compound & symmetry & theory & result & experiment \\
\hline
MnNiCl$_{4}$ & P2$_{1}$2$_{1}$2, orthorhombic & r2SCAN+U & ΔE$_{f}$ -1.3 eV/atom & - \\
CeSrN$_{2}$ & I4$_{1}$/amd, tetragonal & DFT (r2SCAN) & mean atomic volume 17 Å³/atom & CeSrN2 (R-3m): volume 17.00 Å³/atom (diffraction) \\